Relaxed structures from a DFT study of C on Si's site in ZrSiO4 (I41/amd)

They can include metastable forms and reference structures, such as a clean host or a free molecule. Learned potentials proposed many of the starting structures, and made any amorphous part.

A periodic cell (CO168Si41Zr42, charge +2), relaxed in r2SCAN with forces of up to 0.14 eV/Å left:
252
Lattice="-13.2452 0 5.988 -6.6226 -13.2452 0 3.3113 3.3113 14.9701" pbc="T T T"
O -4.527 -8.255 0.318
Si -3.306 -4.963 0.745
O -6.127 -10.515 1.142
O -9.955 -12.814 1.833
O -3.312 -6.185 1.816
O -3.293 -3.743 1.82
O -7.507 -11.734 2.225
C -6.305 -11.16 2.217
Si -6.621 -4.943 2.253
Zr -3.337 -1.652 2.26
O -7.807 -8.377 2.637
O -5.399 -8.287 2.668
O -5.419 -1.664 2.671
O -1.202 -1.579 2.652
O -5.541 -11.332 3.198
O -12.079 -11.595 3.327
O -7.842 -4.964 3.318
O -5.4 -4.96 3.316
O -7.946 -11.891 3.563
Zr -9.931 -4.974 3.743
Zr -3.31 -4.967 3.742
Si -6.637 -1.661 3.746
Zr -10.059 -11.6 3.775
Si -6.617 -8.303 3.751
O -9.934 -9.514 4.178
O -9.91 -7.076 4.156
O -3.311 -7.064 4.152
O -9.941 -2.885 4.177
O -3.293 -2.875 4.162
O -3.384 -0.447 4.178
O -13.252 -9.522 4.812
O -6.644 -9.528 4.82
O -13.243 -7.087 4.802
O -6.641 -7.073 4.803
O -6.636 -2.88 4.818
O -6.634 -0.441 4.82
O 0.092 -0.423 4.845
Si -9.928 -8.287 5.243
Zr -13.246 -5.025 5.208
Zr -6.624 -4.972 5.241
Si -9.944 -1.66 5.241
Si -3.319 -1.664 5.247
Zr -13.285 -11.605 5.254
Zr -6.639 -11.599 5.338
O -17.799 -11.691 5.616
O -15.36 -11.609 5.661
O -11.184 -11.592 5.683
O -8.734 -11.602 5.691
O -11.163 -4.983 5.662
O -8.719 -4.973 5.663
O -4.53 -4.962 5.656
O -2.091 -4.961 5.654
O -15.333 -8.286 6.307
O -11.153 -8.282 6.307
O -8.713 -8.287 6.319
O -4.54 -8.287 6.288
O -11.175 -1.657 6.311
O -4.533 -1.68 6.324
O -8.731 -1.644 6.325
O -2.084 -1.635 6.301
Si -16.59 -11.601 6.714
Zr -13.238 -8.308 6.733
Zr -6.628 -8.27 6.745
Si -9.94 -4.975 6.734
Si -3.309 -4.962 6.728
Zr -6.619 -1.668 6.741
Si -9.957 -11.593 6.756
Zr -13.255 -1.844 6.762
O -13.245 -6.227 7.149
O -13.256 -10.387 7.166
O -6.615 -10.378 7.187
O -6.62 -6.187 7.157
O -13.245 -3.809 7.166
O -6.63 -3.752 7.16
O -6.635 0.424 7.169
O 0.011 0.442 7.189
O -16.556 -10.373 7.781
O -9.947 -10.371 7.82
O -9.933 -6.189 7.812
O -3.312 -6.186 7.792
O -9.954 -3.746 7.801
O -3.304 -3.745 7.806
O -3.332 0.433 7.822
O -10.009 0.453 7.824
Si -13.232 -11.603 8.238
Zr -16.538 -8.268 8.221
Zr -9.933 -8.279 8.24
Zr -3.313 -8.278 8.195
Si -13.242 -5.04 8.245
Si -6.621 -4.97 8.235
Zr -9.922 -1.665 8.231
Zr -3.309 -1.654 8.239
Si 0.004 1.656 8.274
O -12.055 -1.584 8.608
O -14.461 -8.293 8.658
O -12.024 -8.292 8.658
O -7.841 -8.28 8.66
O -5.404 -8.277 8.651
O -5.406 -1.659 8.66
O -1.215 -1.651 8.658
O -7.846 -1.65 8.665
O -14.463 -11.599 9.306
O -12.026 -11.594 9.318
O -14.465 -4.997 9.3
O -12.021 -4.991 9.302
O -7.842 -4.966 9.304
O -5.401 -4.966 9.306
O -1.221 1.655 9.328
O 1.224 1.655 9.341
Zr -16.485 -11.575 9.707
Si -13.24 -8.289 9.734
Si -6.62 -8.278 9.73
Zr -9.927 -4.971 9.732
Zr -3.308 -4.957 9.717
Si -6.62 -1.654 9.736
Si 0.002 -1.652 9.734
Si -13.238 -1.615 9.737
Zr -3.308 1.659 9.741
O -16.553 -9.503 10.134
O -3.318 -7.046 10.118
O -9.953 -2.86 10.138
O -9.957 -0.422 10.145
O -9.93 -9.496 10.162
O -9.931 -7.057 10.158
O -3.311 -2.871 10.157
O -3.311 -0.43 10.159
O -13.245 -9.508 10.806
O -6.621 -9.493 10.813
O -13.24 -7.064 10.801
O -6.623 -7.06 10.805
O -13.248 -2.865 10.769
O -6.622 -2.874 10.808
O -6.622 -0.433 10.806
O 0.009 -0.434 10.812
Si -16.558 -8.282 11.212
Si -9.935 -8.276 11.23
Si -3.322 -8.271 11.159
Zr -13.243 -4.968 11.224
Zr -6.615 -4.965 11.227
Si -9.94 -1.647 11.222
Si -3.31 -1.649 11.228
Zr -6.606 1.652 11.249
Zr 0.009 1.657 11.253
O -17.775 -11.588 11.581
O -15.342 -11.591 11.635
O -11.148 -4.959 11.648
O -8.707 -4.962 11.649
O -4.525 -4.963 11.658
O -2.087 -4.965 11.656
O -4.524 1.664 11.66
O -2.081 1.667 11.664
O 2.098 1.714 11.706
O -15.34 -8.285 12.284
O -11.148 -8.276 12.308
O -8.712 -8.274 12.305
O -4.521 -8.269 12.266
O -11.149 -1.668 12.305
O -8.714 -1.648 12.287
O -4.528 -1.647 12.304
O -2.092 -1.646 12.303
Si -16.573 -11.594 12.7
Zr -13.242 -8.28 12.722
Zr -6.643 -8.278 12.719
Si -9.928 -4.962 12.721
Si -3.305 -4.936 12.722
Zr -13.236 -1.669 12.733
Zr -6.624 -1.66 12.728
Zr 0.001 -1.657 12.723
Si -3.303 1.674 12.729
O -13.244 -6.185 13.14
O -13.243 -3.749 13.137
O -13.251 -10.375 13.155
O -6.609 -10.357 13.174
O -6.594 -6.198 13.153
O -6.609 -3.754 13.157
O -6.627 0.435 13.154
O 0.009 0.441 13.162
O -16.583 -10.376 13.771
O -9.924 -10.358 13.805
O -9.921 -6.183 13.794
O -3.298 -6.155 13.819
O -9.921 -3.746 13.796
O -3.303 -3.726 13.807
O -9.96 0.437 13.779
O -3.31 0.453 13.8
Zr -3.29 -8.217 14.035
Zr -9.923 -8.27 14.226
Si -13.242 -4.968 14.216
Si -6.6 -4.977 14.225
Zr -9.932 -1.654 14.215
Zr -3.311 -1.619 14.211
Si -6.632 1.653 14.231
Si 0.006 1.659 14.236
O -14.467 -8.281 14.633
O -12.021 -8.278 14.643
O -7.785 -8.265 14.644
O -12.023 -1.657 14.648
O -7.84 -1.659 14.645
O -1.218 -1.652 14.647
O -5.299 -8.284 14.696
O -5.397 -1.653 14.65
O -14.461 -4.964 15.29
O -12.022 -4.965 15.287
O -7.818 -4.981 15.302
O -5.37 -4.995 15.295
O -7.855 1.648 15.303
O -5.41 1.653 15.3
O -1.214 1.655 15.307
O 1.233 1.657 15.311
Si -13.248 -8.28 15.706
Si -6.571 -8.284 15.73
Zr -9.929 -4.963 15.707
Zr -3.284 -4.871 15.728
Si -6.621 -1.661 15.719
Zr -9.937 1.658 15.726
Zr -3.319 1.664 15.72
O -16.562 -9.497 16.105
O -9.938 -9.495 16.14
O -9.934 -7.059 16.138
O -9.928 -2.875 16.137
O -3.312 -0.428 16.139
O -3.31 -2.862 16.152
O -9.93 -0.423 16.152
O -13.253 -9.5 16.784
O -13.25 -7.063 16.784
O -6.6 -7.077 16.822
O -13.247 -2.873 16.793
O -6.603 -2.889 16.786
O -6.634 -0.445 16.798
Si -9.967 -8.277 17.205
Zr -13.244 -4.967 17.207
Zr -6.623 -4.981 17.218
Si -9.931 -1.656 17.207
Zr -6.632 1.647 17.223
O -11.153 -4.987 17.631
O -8.709 -4.989 17.637
O -4.542 1.655 17.641
O -8.719 1.711 17.69
O -15.353 -8.27 18.236
O -11.179 -8.282 18.281
O -11.147 -1.666 18.287
O -8.714 -1.673 18.286
Zr -13.235 -8.296 18.686
Si -9.935 -4.997 18.702
Si -9.932 1.695 18.77
O -13.264 -6.206 19.146
O -13.233 -3.753 19.129
O -6.616 2.865 19.131
O -9.935 0.428 19.8
O -9.935 2.89 19.927
Si -13.238 -4.971 20.201
O -12.016 -1.659 20.633

A periodic cell (CO168Si41Zr42, charge -2), relaxed in r2SCAN with forces of up to 0.12 eV/Å left:
252
Lattice="-13.2452 0 5.988 -6.6226 -13.2452 0 3.3113 3.3113 14.9701" pbc="T T T"
O -4.507 -8.284 0.309
Si -3.301 -4.958 0.744
O -6.288 -12.705 1.145
O -6.288 -10.477 1.15
O -9.962 -12.824 1.813
O -3.3 -6.175 1.814
O -3.301 -3.735 1.812
Si -6.614 -5.001 2.234
Zr -3.304 -1.634 2.247
O -1.201 -1.615 2.648
O -7.823 -8.317 2.651
O -5.38 -8.267 2.665
O -5.408 -1.662 2.663
O -12.054 -11.59 3.334
O -7.837 -4.981 3.305
O -5.396 -4.978 3.309
O -7.962 -11.59 3.44
Si -6.607 -8.282 3.726
Zr -9.927 -4.973 3.731
Zr -3.304 -4.966 3.725
Si -6.625 -1.659 3.739
Zr -9.889 -11.591 3.787
O -9.955 -9.476 4.173
O -9.922 -7.049 4.168
O -3.298 -7.046 4.167
O -9.933 -2.891 4.154
O -3.299 -2.887 4.167
O -3.334 -0.459 4.172
O -13.269 -9.481 4.826
O -6.59 -9.477 4.81
O -6.632 -7.054 4.792
O -13.232 -7.039 4.807
O -6.613 -2.885 4.805
O 0.032 -0.456 4.81
O -6.649 -0.447 4.82
Zr -6.769 -11.589 5.006
Si -9.94 -8.266 5.243
Zr -6.617 -4.974 5.232
Zr -13.235 -4.938 5.24
Si -9.915 -1.667 5.224
Si -3.317 -1.669 5.241
Zr -13.367 -11.586 5.263
O -17.78 -11.588 5.424
O -15.465 -11.589 5.707
O -11.235 -11.589 5.709
O -11.144 -4.964 5.655
O -8.707 -4.967 5.657
O -4.526 -4.967 5.655
O -2.085 -4.965 5.658
O -8.768 -11.59 5.764
O -11.158 -8.259 6.317
O -8.722 -8.279 6.316
O -4.527 -8.255 6.304
O -15.316 -8.233 6.297
O -11.132 -1.651 6.295
O -8.696 -1.696 6.295
O -4.534 -1.674 6.317
O -2.098 -1.656 6.315
Zr -13.246 -8.263 6.738
Zr -6.626 -8.304 6.725
Si -9.927 -4.965 6.731
Si -3.308 -4.964 6.726
Zr -6.624 -1.655 6.735
Si -16.884 -11.589 6.818
Si -10.022 -11.589 6.771
Zr -13.209 -1.553 6.75
O -13.283 -10.354 7.182
O -6.65 -10.347 7.161
O -13.234 -6.156 7.153
O -6.623 -6.192 7.152
O -6.615 -3.753 7.155
O -13.227 -3.708 7.154
O -6.66 0.43 7.18
O -0.026 0.413 7.162
C -18.741 -11.59 7.685
O -9.996 -10.364 7.845
O -16.451 -10.328 7.818
O -9.931 -6.184 7.805
O -3.307 -6.184 7.797
O -9.926 -3.751 7.806
O -3.311 -3.751 7.806
O -9.828 0.395 7.819
O -3.373 0.431 7.844
Si -13.274 -11.585 8.239
Si -6.656 -11.589 8.193
Zr -16.532 -8.294 8.229
Zr -9.936 -8.277 8.237
Zr -3.327 -8.282 8.211
Si -6.621 -4.974 8.225
Si -13.234 -4.931 8.222
Zr -3.311 -1.656 8.236
Zr -9.912 -1.636 8.23
O -5.416 -8.273 8.648
O -12.018 -8.263 8.666
O -7.858 -8.272 8.661
O -14.45 -8.242 8.661
O -12.003 -1.666 8.652
O -7.828 -1.684 8.661
O -5.395 -1.663 8.666
O -1.227 -1.66 8.661
O -18.621 -11.592 9.076
O -14.46 -11.588 9.345
O -12.047 -11.588 9.313
O -14.455 -4.951 9.297
O -12.019 -4.955 9.303
O -7.837 -4.971 9.303
O -5.402 -4.97 9.3
O -1.246 1.655 9.293
O 1.187 1.653 9.286
Zr -16.561 -11.59 9.713
Si -13.237 -8.263 9.736
Si -6.633 -8.277 9.723
Zr -9.93 -4.962 9.721
Zr -3.31 -4.972 9.722
Si -6.615 -1.665 9.735
Si -0.002 -1.656 9.724
Si -13.231 -1.649 9.712
Zr -3.333 1.654 9.738
O -3.349 -7.061 10.12
O -16.54 -9.487 10.158
O -9.935 -9.496 10.17
O -9.933 -7.054 10.161
O -9.921 -2.888 10.16
O -3.31 -2.882 10.157
O -9.916 -0.448 10.162
O -3.312 -0.442 10.169
O -13.244 -9.486 10.806
O -6.64 -9.499 10.793
O -6.633 -7.059 10.797
O -13.236 -7.047 10.81
O -13.253 -2.876 10.78
O -6.616 -2.884 10.809
O -6.619 -0.446 10.808
O -0.006 -0.435 10.797
Zr -13.271 -11.59 11.226
Si -16.551 -8.268 11.221
Si -9.933 -8.273 11.234
Si -3.344 -8.285 11.19
Zr -13.242 -4.951 11.223
Zr -6.62 -4.975 11.226
Si -9.927 -1.666 11.226
Si -3.308 -1.665 11.233
Zr -0.013 1.657 11.203
O -17.819 -11.593 11.55
O -4.532 -4.969 11.645
O -2.095 -4.982 11.645
O 2.079 1.654 11.63
O -15.359 -11.594 11.664
O -11.149 -4.968 11.653
O -8.708 -4.969 11.655
O -2.1 1.65 11.656
O -4.541 1.651 11.658
O -15.335 -8.271 12.298
O -11.152 -8.274 12.306
O -8.715 -8.277 12.307
O -4.563 -8.285 12.262
O -11.147 -1.681 12.298
O -8.709 -1.666 12.304
O -4.528 -1.672 12.304
O -2.087 -1.663 12.302
Si -16.637 -11.595 12.669
Zr -13.245 -8.272 12.726
Zr -6.623 -8.282 12.732
Si -9.93 -4.97 12.725
Si -3.314 -4.972 12.721
Zr -6.618 -1.662 12.726
Zr -13.244 -1.627 12.712
Zr 0.007 -1.648 12.719
Si -3.32 1.644 12.729
O -13.252 -10.371 13.145
O -6.629 -10.37 13.14
O -6.62 -6.19 13.146
O -13.243 -3.74 13.14
O -6.629 0.43 13.145
O 0.011 0.443 13.146
O -13.243 -6.181 13.151
O -6.607 -3.754 13.155
O -16.62 -10.376 13.754
O -9.937 -10.378 13.8
O -9.929 -6.188 13.799
O -3.338 -6.196 13.788
O -9.928 -3.751 13.797
O -3.296 -3.762 13.795
O -9.996 0.435 13.761
O -3.316 0.423 13.798
Zr -9.931 -8.282 14.234
Zr -3.307 -8.281 14.195
Si -13.241 -4.955 14.216
Si -6.605 -4.977 14.227
Zr -9.939 -1.657 14.212
Zr -3.303 -1.687 14.23
Si -6.635 1.652 14.215
Si 0.01 1.662 14.221
O -14.475 -8.282 14.639
O -12.033 -8.279 14.635
O -12.025 -1.657 14.645
O -7.843 -1.658 14.641
O -5.403 -1.664 14.642
O -1.209 -1.648 14.64
O -7.835 -8.28 14.651
O -5.396 -8.28 14.66
O -14.464 -4.958 15.286
O -12.019 -4.956 15.287
O -7.834 -4.964 15.291
O -5.384 -5.004 15.295
O -5.413 1.646 15.286
O -1.218 1.648 15.286
O -7.866 1.651 15.271
O 1.233 1.692 15.29
Si -13.253 -8.279 15.712
Si -6.612 -8.279 15.738
Zr -3.271 -5.074 15.738
Zr -9.925 -4.968 15.723
Si -6.622 -1.665 15.714
Zr -3.312 1.641 15.72
Zr -9.965 1.656 15.681
O -16.598 -9.504 16.099
O -9.948 -9.502 16.142
O -9.947 -7.064 16.142
O -9.929 -2.87 16.138
O -3.296 -2.912 16.136
O -3.308 -0.463 16.135
O -9.934 -0.432 16.125
O -13.244 -9.511 16.763
O -13.242 -7.048 16.764
O -6.649 -7.046 16.784
O -13.243 -2.872 16.787
O -6.617 -2.886 16.782
O -6.626 -0.442 16.78
Si -9.933 -8.283 17.229
Zr -13.241 -4.968 17.211
Zr -6.612 -4.991 17.221
Si -9.929 -1.648 17.206
Zr -6.633 1.656 17.205
O -11.145 -4.952 17.633
O -8.714 -4.963 17.638
O -4.529 1.638 17.628
O -8.729 1.667 17.622
O -15.354 -8.286 18.201
O -11.171 -8.278 18.288
O -11.15 -1.639 18.277
O -8.708 -1.643 18.276
Zr -13.244 -8.278 18.713
Si -9.931 -4.957 18.715
Si -9.947 1.657 18.697
O -13.219 -6.153 19.104
O -13.241 -3.727 19.13
O -6.603 2.842 19.1
O -9.928 0.447 19.774
O -9.967 2.879 19.769
Si -13.223 -4.954 20.197
O -12.017 -1.642 20.626

A periodic cell (CO168Si41Zr42, charge -1, atomic moments summing to 0.7 μB), relaxed in r2SCAN with forces of up to 0.18 eV/Å left:
252
Lattice="-13.2452 0 5.988 -6.6226 -13.2452 0 3.3113 3.3113 14.9701" pbc="T T T"
O -4.501 -8.276 0.325
Si -3.304 -4.958 0.747
O -6.398 -12.691 1.229
O -6.399 -10.492 1.231
O -9.927 -12.819 1.817
O -3.298 -6.181 1.817
O -3.304 -3.742 1.821
C -6.098 -11.592 1.916
Si -6.617 -4.983 2.241
Zr -3.304 -1.636 2.248
O -7.83 -8.298 2.672
O -5.388 -8.268 2.674
O -5.404 -1.666 2.662
O -1.211 -1.634 2.669
O -5.461 -11.591 3.069
O -12.031 -11.587 3.324
O -7.838 -4.971 3.313
O -5.397 -4.974 3.314
O -7.928 -11.588 3.475
Si -6.612 -8.28 3.743
Zr -9.929 -4.969 3.736
Zr -3.304 -4.964 3.738
Si -6.621 -1.66 3.737
Zr -9.846 -11.589 3.776
O -9.947 -9.48 4.175
O -3.3 -7.057 4.159
O -9.924 -7.047 4.173
O -9.926 -2.876 4.157
O -3.303 -2.886 4.172
O -3.328 -0.452 4.175
O -13.239 -9.485 4.814
O -6.589 -9.484 4.82
O -6.627 -7.053 4.808
O -13.234 -7.044 4.809
O -6.616 -2.881 4.809
O -6.62 -0.443 4.811
O 0.03 -0.449 4.818
Zr -6.756 -11.589 5.106
Zr -13.222 -11.586 5.215
Si -9.93 -8.268 5.244
Zr -6.617 -4.973 5.239
Zr -13.239 -4.944 5.24
Si -9.919 -1.658 5.232
Si -3.311 -1.664 5.243
O -17.735 -11.589 5.612
O -15.31 -11.589 5.639
O -11.186 -11.589 5.699
O -11.146 -4.963 5.661
O -8.708 -4.965 5.663
O -4.526 -4.969 5.662
O -2.086 -4.969 5.664
O -8.744 -11.589 5.778
O -15.315 -8.267 6.303
O -11.148 -8.263 6.319
O -8.713 -8.28 6.32
O -4.525 -8.267 6.3
O -11.127 -1.658 6.31
O -8.696 -1.664 6.301
O -4.528 -1.67 6.319
O -2.093 -1.653 6.319
Si -16.53 -11.588 6.704
Zr -13.233 -8.271 6.735
Zr -6.619 -8.299 6.732
Si -9.928 -4.967 6.734
Si -3.307 -4.97 6.734
Zr -6.613 -1.654 6.734
Si -9.99 -11.59 6.785
Zr -13.226 -1.605 6.769
O -13.251 -10.362 7.167
O -6.636 -10.354 7.164
O -13.24 -6.174 7.158
O -6.617 -6.191 7.161
O -13.235 -3.73 7.157
O -6.616 -3.75 7.161
O -6.63 0.433 7.166
O -0.013 0.422 7.164
O -16.531 -10.367 7.777
O -9.931 -6.184 7.81
O -3.305 -6.192 7.804
O -3.308 -3.754 7.811
O -9.923 -3.748 7.807
O -9.91 0.436 7.777
O -3.365 0.43 7.85
O -9.988 -10.366 7.85
Si -13.255 -11.587 8.23
Si -6.644 -11.589 8.208
Zr -16.545 -8.271 8.219
Zr -9.929 -8.278 8.243
Zr -3.314 -8.286 8.212
Si -13.238 -4.95 8.228
Si -6.616 -4.971 8.232
Zr -9.926 -1.658 8.219
Zr -3.309 -1.659 8.242
O -14.458 -8.269 8.655
O -12.02 -8.266 8.663
O -7.843 -8.271 8.666
O -5.401 -8.273 8.657
O -12.013 -1.665 8.661
O -7.839 -1.66 8.656
O -5.4 -1.664 8.664
O -1.223 -1.661 8.665
O -14.481 -11.589 9.301
O -12.048 -11.589 9.321
O -14.457 -4.961 9.303
O -12.019 -4.959 9.304
O -7.835 -4.969 9.306
O -5.397 -4.97 9.307
O -1.235 1.656 9.301
O 1.196 1.656 9.299
Zr -16.573 -11.589 9.68
Si -13.241 -8.272 9.73
Si -6.619 -8.277 9.731
Zr -9.928 -4.965 9.729
Zr -3.306 -4.975 9.731
Si -13.238 -1.651 9.728
Si -6.622 -1.659 9.73
Si 0.001 -1.655 9.729
Zr -3.323 1.653 9.75
O -16.558 -9.496 10.13
O -3.307 -7.065 10.142
O -9.925 -2.876 10.149
O -9.937 -0.437 10.131
O -9.93 -9.495 10.172
O -9.927 -7.055 10.162
O -3.309 -2.886 10.162
O -3.312 -0.445 10.171
O -13.246 -9.494 10.8
O -6.622 -9.496 10.804
O -13.24 -7.054 10.804
O -6.616 -7.059 10.806
O -13.251 -2.878 10.795
O -6.621 -2.878 10.804
O -6.627 -0.439 10.802
O 0 -0.437 10.803
Zr -13.27 -11.59 11.227
Si -16.553 -8.281 11.212
Si -9.925 -8.273 11.237
Si -3.309 -8.287 11.207
Zr -13.241 -4.957 11.227
Zr -6.615 -4.971 11.231
Si -9.933 -1.651 11.214
Si -3.309 -1.667 11.236
Zr -0.007 1.658 11.22
O -17.815 -11.59 11.534
O -15.367 -11.59 11.634
O 2.09 1.668 11.648
O -11.147 -4.964 11.652
O -8.707 -4.965 11.654
O -4.522 -4.984 11.66
O -2.087 -4.987 11.662
O -4.541 1.651 11.659
O -2.097 1.65 11.659
O -15.333 -8.287 12.286
O -11.146 -8.272 12.307
O -8.705 -8.273 12.309
O -4.523 -8.286 12.285
O -11.15 -1.666 12.29
O -4.53 -1.67 12.305
O -2.089 -1.668 12.306
O -8.713 -1.647 12.288
Si -16.63 -11.591 12.662
Zr -13.238 -8.275 12.721
Zr -6.612 -8.281 12.733
Si -9.928 -4.965 12.725
Si -3.305 -4.979 12.738
Zr -6.622 -1.66 12.724
Zr -13.244 -1.633 12.719
Zr 0.005 -1.65 12.725
Si -3.319 1.648 12.729
O -13.255 -10.371 13.143
O -6.619 -10.368 13.149
O -13.242 -3.742 13.147
O -6.634 0.434 13.143
O 0.005 0.44 13.149
O -13.243 -6.184 13.15
O -6.61 -6.189 13.152
O -6.614 -3.752 13.152
O -16.614 -10.376 13.752
O -9.936 -10.374 13.798
O -9.927 -6.184 13.797
O -3.307 -6.203 13.817
O -3.304 -3.762 13.805
O -9.93 -3.743 13.794
O -9.992 0.441 13.753
O -3.318 0.427 13.8
Zr -9.913 -8.279 14.229
Zr -3.283 -8.282 14.194
Si -13.241 -4.961 14.219
Si -6.61 -4.971 14.229
Zr -3.308 -1.678 14.23
Zr -9.939 -1.648 14.207
Si -6.635 1.654 14.215
Si 0.005 1.659 14.225
O -14.463 -8.283 14.635
O -12.019 -8.279 14.64
O -7.805 -8.278 14.65
O -12.025 -1.658 14.645
O -7.845 -1.655 14.64
O -5.406 -1.66 14.645
O -1.213 -1.652 14.646
O -5.354 -8.28 14.667
O -14.46 -4.963 15.294
O -12.02 -4.963 15.291
O -7.839 -4.963 15.291
O -5.396 -4.983 15.302
O -7.862 1.654 15.278
O -5.415 1.653 15.288
O -1.222 1.65 15.289
O 1.22 1.672 15.299
Si -13.242 -8.279 15.707
Si -6.583 -8.278 15.736
Zr -9.924 -4.963 15.718
Si -6.626 -1.661 15.716
Zr -3.31 1.649 15.717
Zr -9.96 1.656 15.69
Zr -3.287 -5.021 15.756
O -16.556 -9.503 16.118
O -9.924 -9.498 16.135
O -9.922 -7.059 16.134
O -9.931 -2.866 16.138
O -3.301 -2.892 16.141
O -9.933 -0.427 16.129
O -3.31 -0.448 16.141
O -13.246 -9.501 16.777
O -13.244 -7.058 16.778
O -6.615 -7.047 16.787
O -13.241 -2.874 16.791
O -6.622 -2.878 16.79
O -6.627 -0.436 16.782
Si -9.915 -8.279 17.212
Zr -13.238 -4.965 17.212
Zr -6.611 -4.985 17.22
Si -9.93 -1.645 17.208
Zr -6.631 1.654 17.208
O -11.146 -4.963 17.637
O -8.71 -4.956 17.634
O -8.72 1.672 17.638
O -4.531 1.651 17.633
O -15.333 -8.286 18.265
O -11.156 -8.277 18.263
O -11.149 -1.643 18.28
O -8.71 -1.641 18.281
Zr -13.226 -8.279 18.693
Si -9.925 -4.956 18.711
Si -9.938 1.664 18.714
O -13.226 -6.181 19.128
O -13.233 -3.744 19.132
O -6.609 2.871 19.125
O -9.933 0.449 19.785
O -9.937 2.885 19.799
Si -13.227 -4.963 20.204
O -12.02 -1.648 20.631
